DFT results

D022 NbPd3, under +5.4% shear between [110] and [001]
functional: vdW-DF3-opt1
density of electronic states g(E) within roughly 0.2 eV on either side of the Fermi level: 0.479 states/eV per atom
average Fermi velocity: 4.522 10⁵ m/s
strain energy: 16.25 meV atom⁻¹
tangential stress: 6.375 GPa

Cu2NbAs2 (P-3m1)
functional: LDA
density of electronic states g(E) within roughly 0.2 eV on either side of the Fermi level: 0.631 states/eV per atom

YTiAl4 (F-43m)
functional: HSE06
density of electronic states g(E) within roughly 0.2 eV on either side of the Fermi level: 0.339 states/eV per atom
G_Hill: 73.07 GPa
Hill Young's modulus EH: 176.0 GPa
c11: 210.3 GPa
c12: 43.84 GPa
c44: 66.98 GPa

Cu2ZnGeSeSTe2 (Cm)
functional: r2SCAN+D3(BJ)-ATM
density of electronic states g(E) within roughly 0.2 eV on either side of the Fermi level: 0.062 states/eV per atom

Zr2S (P6_3/mmc), -0.75% [0001] uniaxial strain
functional: PBEsol
density of electronic states g(E) within roughly 0.2 eV on either side of the Fermi level: 0.409 states/eV per atom
strain energy: 0.695 meV atom⁻¹
uniaxial stress (+ tensile, − compressive): -1.641 GPa

NaCl-type boron monoarsenide
functional: r²SCAN
density of electronic states g(E) within roughly 0.2 eV on either side of the Fermi level: 0.365 states/eV per atom
average Fermi velocity: 13.03 10⁵ m/s
ΔE relative to the ZB phase: 1035 meV atom⁻¹

Y2AuCu (Amm2)
functional: HSEsol+SOC
density of electronic states g(E) within roughly 0.2 eV on either side of the Fermi level: 0.668 states/eV per atom
average Fermi velocity: 3.481 10⁵ m/s

V2SSeTe2 (P3m1)
functional: BEEF-vdW
density of electronic states g(E) within roughly 0.2 eV on either side of the Fermi level: 0.853 states/eV per atom
spin polarization near the Fermi level: 72.82 %
maximum local spin moment: 1.304 Bohr magnetons

TiNiAl2 (Cmcm)
functional: r²SCAN
density of electronic states g(E) within roughly 0.2 eV on either side of the Fermi level: 0.522 states/eV per atom
G_Hill: 76.34 GPa
Hill Young's modulus EH: 193.8 GPa
Poisson's ratio (Voigt–Reuss–Hill average): 0.269
polycrystalline longitudinal elastic wave velocity vl: 7.205 km/s
vt (polycrystal): 4.048 km/s

In4NAs3 (R3m), (0001) plane strained biaxially by -0.8%
functional: optB88-vdW
density of electronic states g(E) within roughly 0.2 eV on either side of the Fermi level: 0.116 states/eV per atom
strain energy: 1.105 meV atom⁻¹
avg. in-plane stress (+ = tension): -0.857 GPa

disilicon carbide (Si2C) (I-4m2)
functional: r2SCAN+rVV10
density of electronic states g(E) within roughly 0.2 eV on either side of the Fermi level: 0.116 states/eV per atom

A15 V3Ir (Pm-3n), +1.2% biaxial strain in the (111) plane
functional: PBEsol
density of electronic states g(E) within roughly 0.2 eV on either side of the Fermi level: 0.668 states/eV per atom
strain energy: 4.875 meV atom⁻¹
avg. in-plane stress (+ = tension): 4.858 GPa

Ca3Zn (Pm-3m), on the lattice of Ca3Mg
functional: r2SCAN+SOC
density of electronic states g(E) within roughly 0.2 eV on either side of the Fermi level: 1.043 states/eV per atom

TiNbGe (I4/mmm)
functional: OFR2
density of electronic states g(E) within roughly 0.2 eV on either side of the Fermi level: 0.541 states/eV per atom

TaSi (Cmcm)
functional: AM05
density of electronic states g(E) within roughly 0.2 eV on either side of the Fermi level: 0.521 states/eV per atom
average Fermi velocity: 5.443 10⁵ m/s

MgZrCo4 (F-43m)
functional: HSE06
density of electronic states g(E) within roughly 0.2 eV on either side of the Fermi level: 0.339 states/eV per atom
spin polarization near the Fermi level: 6.84 %
maximum local spin moment: 1.963 Bohr magnetons

hexagonal Ni3Sn, (0001) plane strained biaxially by -0.8%
functional: PBEsol
density of electronic states g(E) within roughly 0.2 eV on either side of the Fermi level: 0.581 states/eV per atom
strain energy: 1.771 meV atom⁻¹
avg. in-plane stress (+ = tension): -2.885 GPa

TaIrRhAl (I-4m2)
functional: PBEsol
density of electronic states g(E) within roughly 0.2 eV on either side of the Fermi level: 0.371 states/eV per atom
average Fermi velocity: 3.657 10⁵ m/s
G_Hill: 91.74 GPa
Hill Young's modulus EH: 246.0 GPa
c11: 327.4 GPa
c12: 230.4 GPa

TiNbSb (I4mm)
functional: r2SCAN+SOC
density of electronic states g(E) within roughly 0.2 eV on either side of the Fermi level: 0.558 states/eV per atom
average Fermi velocity: 3.889 10⁵ m/s

CdSnS2 (P4/mmm), with the lattice vectors of CdPbS2
functional: r²SCAN
density of electronic states g(E) within roughly 0.2 eV on either side of the Fermi level: 0.154 states/eV per atom
average Fermi velocity: 6.738 10⁵ m/s

Ga2AsSb (P4/nmm)
functional: SCAN
remark: doubtful
density of electronic states g(E) within roughly 0.2 eV on either side of the Fermi level: 0.292 states/eV per atom

Ti3InB (Pm-3m)
functional: r²SCAN
density of electronic states g(E) within roughly 0.2 eV on either side of the Fermi level: 0.657 states/eV per atom

TaNb3BiN3 (Cm)
functional: r2SCAN+SOC
density of electronic states g(E) within roughly 0.2 eV on either side of the Fermi level: 0.319 states/eV per atom

SnGeAs2 (I-42d)
functional: r²SCAN
remark: doubtful: it relaxed to a cell whose proportions differ from the given one's by over 8%
density of electronic states g(E) within roughly 0.2 eV on either side of the Fermi level: 0.256 states/eV per atom
c11: 89.93 GPa
c12: 50.48 GPa
c13: 35.10 GPa
c33: 30.13 GPa
c44: 18.09 GPa

Au2Pd2SnSb (R3m)
functional: LDA
density of electronic states g(E) within roughly 0.2 eV on either side of the Fermi level: 0.376 states/eV per atom

WTi2SiC4 (P3m1)
functional: HSE06
density of electronic states g(E) within roughly 0.2 eV on either side of the Fermi level: 0.231 states/eV per atom

Ni5ZnAl2 (Cmmm)
functional: rMS-RPBEl
density of electronic states g(E) within roughly 0.2 eV on either side of the Fermi level: 0.320 states/eV per atom

Au2Ag3In (P-6m2)
functional: r2SCAN+SOC
density of electronic states g(E) within roughly 0.2 eV on either side of the Fermi level: 0.232 states/eV per atom

AISe (AgInSe2) (R-3m), ε = +1.5% along [1-100], all other strain components zero
functional: PBEsol
density of electronic states g(E) within roughly 0.2 eV on either side of the Fermi level: 0.374 states/eV per atom
average Fermi velocity: 4.600 10⁵ m/s
strain energy: 1.612 meV atom⁻¹
uniaxial stress (+ tensile, − compressive): 1.587 GPa

Cu4S3O (I-42m), at p = 7.5 GPa
functional: TPSS
density of electronic states g(E) within roughly 0.2 eV on either side of the Fermi level: 0.413 states/eV per atom

YPt2Li (I4/mmm)
functional: HSE06
density of electronic states g(E) within roughly 0.2 eV on either side of the Fermi level: 0.268 states/eV per atom
average Fermi velocity: 8.796 10⁵ m/s

manganese aluminium boride MAB phase (Cmmm), ε = +2% along [100], all other strain components zero
functional: LDA
density of electronic states g(E) within roughly 0.2 eV on either side of the Fermi level: 0.658 states/eV per atom
spin polarization near the Fermi level: 20.74 %
maximum local spin moment: 0.337 Bohr magnetons
observed: unstrained Mn2AlB2 (Cmmm): ordered moment = 0.71 μB (for Mn, at 1.6 K, by neutron diffraction)